Calculated properties

## Mn3Ni14Be8Si3 (P4/nmm)
r2SCAN results
largest atomic magnetic moment: 3.68 Bohr magnetons
FM stabilisation energy against the most favourable competing order: -105 meV per magnetic atom

## MnAuNbS4 (I222)
r2SCAN+rVV10 results
largest atomic magnetic moment: 4.09 Bohr magnetons
μ_0M: 0.00 T
FM stabilisation energy against the most favourable competing order: -10 meV per magnetic atom

## copper oxysulfate (P43212)
r2SCAN+U results
largest atomic magnetic moment: 0.70 Bohr magnetons
μ_0M: 0.00 T
FM stabilisation energy against the most favourable competing order: -11 meV per magnetic atom
experiment: Cu2O(SO4) (monoclinic dolerophanite, C2/m): ordered moment = 0.86 μB (for Cu, 1.5 K, neutron powder diffraction); CuS0.5O2.5 (alloy, C2/m): saturation moment per atom = 0.0575 μB (along b, 1.5 K, neutron diffraction)

## Ag3NiNbO5 (P-1)
r2SCAN+U results
remark: the magnetic order is undecided
largest atomic magnetic moment: 1.66 Bohr magnetons
μ_0M: 0.17 T
FM stabilisation energy against the most favourable competing order: -1 meV per magnetic atom

## ThCo3 (R-3m)
r2SCAN results
remark: the magnetic order is undecided
largest atomic magnetic moment: 1.55 Bohr magnetons
μ_0M: 0.64 T
absolute DOS spin polarization at E_F: 34 %
FM stabilisation energy against the most favourable competing order: 2 meV per magnetic atom

## SrCoSb2S5 (P4/mbm)
r2SCAN results
remark: the magnetic order is undecided
largest atomic magnetic moment: 1.10 Bohr magnetons
μ_0M: 0.06 T
absolute DOS spin polarization at E_F: 21 %
FM stabilisation energy against the most favourable competing order: 1 meV per magnetic atom

## Cr2SnTe5 (P63/mmc)
r2SCAN+rVV10 results
largest atomic magnetic moment: 3.36 Bohr magnetons
μ_0M: 0.00 T
absolute DOS spin polarization at E_F: 0.00 %
FM stabilisation energy against the most favourable competing order: -11 meV per magnetic atom

## CsCr3O8 (P-3m1)
r2SCAN+U results
largest atomic magnetic moment: 2.28 Bohr magnetons
μ_0M: 0.00 T
FM stabilisation energy against the most favourable competing order: -11.2 meV per magnetic atom

## KLaSi (Cmcm)
r2SCAN results
remark: the magnetic order is undecided
largest atomic magnetic moment: 0.03 Bohr magnetons
μ_0M: 0.01 T
absolute DOS spin polarization at E_F: 1 %

## TiTaCr (C2)
r2SCAN results
largest atomic magnetic moment: 2.63 Bohr magnetons
μ_0M: 0.01 T
absolute DOS spin polarization at E_F: 5 %

## CoSn2O6 (Pbcn)
r2SCAN+U+rVV10 results
largest atomic magnetic moment: 0.91 Bohr magnetons
μ_0M: 0.00 T
FM stabilisation energy against the most favourable competing order: -8 meV per magnetic atom

## Li2Mn3Si3O10 (C2/c)
HSE06 results
largest atomic magnetic moment: 4.26 Bohr magnetons
μ_0M: 0.00 T
FM stabilisation energy against the most favourable competing order: -20 meV per magnetic atom